Calculated properties

crystal & symmetry & theory & result & measured \\
\hline
orthorhombic platinum monosilicide & Pnma & DFT (r2SCAN) & lattice constant a 5.618 Å; lattice constant b 3.612 Å; lattice constant c 5.943 Å; density 12.29 g/cm³; mean distance to the nearest neighbour 2.416 Å & a = 5.61, b = 3.6, c = 5.95 Å (powder, X-ray diffraction, on the paper's own axes), density = 12.4 g/cm³ (300 K) \\
Sc2B2AlN5 & R3m & EV93 & mean electronic relative permittivity 9.616; long-wavelength refractive index (mean over directions) 3.101 & - \\